Calculated properties

HSE06 predicts that SnO2 [Pnma] has a calculated min. direct gap of 3.280 eV. As measured, SnO2 (rutile, P42/mnm) has a band gap of 3.7 eV. r²SCAN predicts that the (100) surface of CuIn2AsTe2 [I-4m2] (8.7 Å film) has a calculated min. direct gap of 0.345 eV. r²SCAN+D3(BJ)-ATM predicts that a (11-20) slab of ScSH [P-6m2] (film thickness 3.5 Å) has a calculated min. direct gap of 0.767 eV. HSEsol gives the (100) surface of InAl4As3Sb2 [C2] (14.1 Å film) a calculated min. direct gap of 1.067 eV. HSE06 gives a (1 1 0) slab of InGaAs2 [I-42d] (film thickness 12.5 Å) a calculated min. direct gap of 1.406 eV. Measurements on Ga0.5In0.5As (alloy, F-43m) find a band gap of 0.72 eV (polycrystal, 300 K, direct, n = 5e16 to 2.5e18 cm-3, photoconductivity). HSE06 gives a (0 0 1) slab of alpha-NaVO3 (film thickness 11.1 Å) a calculated min. direct gap of 4.751 eV. In experiments on bulk NaVO3 (C2/c), the band gap is 3.1 eV (powder, 295 K, diffuse reflectance). PBEsol+D3(BJ) gives SrTeF6 [C2/m] a calculated min. direct gap of 4.387 eV. HISS+SOC predicts that a (0 0 1) slab of CsHS2O7 [P-1] (film thickness 8.6 Å) has a calculated min. direct gap of 7.875 eV.